Task: estimate the SevenNet-l3i5 (machine-learned potential) result for InAlS2 [C2/c] (remark: doubtful: it relaxed to a cell whose proportions differ from the given one's by over 8%; without LO-TO splitting).
Answer: top zone-centre optical mode 470 1/cm

Q: What does LDA give for Ti3MoSi4 [Pm] (-1.5% biaxial strain parallel to (001))?
A: The density of states within about 0.2 eV of the Fermi energy is 0.582 states/eV per atom.

Task: estimate the HSE06 result for L21 MnRh2Si.
Answer: calculated energy gap 0.00 eV

Task: estimate the PBEsol+DMFT result for Zr3Co3Zn2Hg [Amm2] (Pm site ordering, fraction of unlike pairs = 50%).
Answer: max. long-lived d moment (PM state) 0.505 μB, instantaneous d-shell moment (maximum over sites) 1.448 μB and effective mass enhancement 1.372

Q: What does PBEsol give for ordered Ba0.5Sr0.5O2 [C2/m] (8 GPa)?
A: The average volume per atom is 13.8 Å3/atom.

Task: estimate the MACE-MPA-0 (machine-learned potential) result for Fe4As3PSe4 [P-1] (P-1 site ordering, fraction of unlike pairs = 50%).
Answer: average volume per atom 15.4 Å3/atom

Task: estimate the r2SCAN result for Pb2AuO2I [R-3m].
Answer: average volume per atom 24.9 Å3/atom

Q: What does PBEsol give for SrAl2ZrO6 [P4/mmm]?
A: The calculated Eg^dir is 2.310 eV.

Q: What does PET-OMAD-S (machine-learned potential) give for ordered Mg0.2Hg0.8S [P3m1]?
A: The formation energy per atom is -0.43 eV per atom.

Task: estimate the HISS result for Ag2AuSb4 [C2/m] (+0.5% biaxial strain parallel to (001)).
Answer: calculated energy gap 0.00 eV

Q: What does LAK give for PbWO4 [I41/amd]?
A: The electron effective mass is 0.93 m_e.

Task: estimate the r²SCAN+D3(BJ) result for C8H6N2O2Se4 [P-1].
Answer: unit cell dimension a 4.675 Å, lattice constant c 10.64 Å, density 2.753 g cm⁻³, ⟨dNN⟩ 1.320 Å, minimum first-shell coordination distance d_min of N 1.359 Å and maximum distance from N to its first-shell neighbors 1.456 Å

In experiments on unstrained Bi2O2Se (tetragonal anti-ThCr2Si2 type, I4/mmm), the electron mass is 0.17 m_e (single crystal, in the basal plane, Shubnikov-de Haas).
Task: estimate the LDA result for bismuth oxyselenide [I4/mmm] (sheared by +2.25% between the [001] and [100] axes).
Answer: electron effective mass 0.17 m_e

Task: estimate the HSEsol result for CsRbMgCrH6 [P3m1] (ferromagnetic (10-11) planes stacked antiferromagnetically).
Answer: calculated energy gap 2.04 eV

In experiments on SiC (cubic, F-43m), the smallest direct gap is 6.0 eV (300 K).
Task: estimate the HSE06 result for moissanite-6H (silicon carbide) (starting from the P63mc structure).
Answer: calculated Eg^dir 4.152 eV

Q: What does r2SCAN give for Ba3Mg2Cu2As4 [P-3m1]?
A: The incompressibility is 54 GPa.

Task: estimate the rMS-RPBEl result for CrMnPt6 [P4/mmm].
Answer: formation energy per atom -0.41 eV per atom

Task: estimate the HSEsol result for MnAu8Cu2 [C2/m] (+1.5% biaxial strain parallel to (100)).
Answer: calculated energy gap 0.00 eV

Task: estimate the r2SCAN result for Cr3Si-type Nb3Sb (uniaxially strained by +2% along [001], zero transverse strain).
Answer: ⟨dNN⟩ 2.725 Å, minimum first-shell coordination distance d_min of Sb 2.953 Å and maximum distance from Sb to its first-shell neighbors 2.995 Å

Q: What does r²SCAN+D3(BJ) give for InGeS3 [C2/m]?
A: The unit cell dimension a is 12.29 Å, the b-axis length is 3.627 Å, the lattice constant c is 10.13 Å, the density is 4.174 g cm⁻³, the ⟨dNN⟩ is 2.311 Å and the conventional unit-cell parameter β is 90.52 degrees.

Q: What does LDA give for Pb6SiGeO2 [P4/mmm]?
A: The average volume per atom is 23.2 Å3/atom.

Q: What does WC give for LaRhPdSbAs [P4/nmm] (remark: doubtful: it includes the strain energy of another functional's geometry)?
A: The formation energy per atom is -0.99 eV per atom.

Q: What does PBEsol give for Sr2ErPt4Si3 [P-4m2]?
A: The maximum atom-resolved spin moment is 2.549 μB.

Task: estimate the PET-OMat-S (machine-learned potential) result for ordered CdS0.75Te0.25 [Pm].
Answer: incompressibility 47 GPa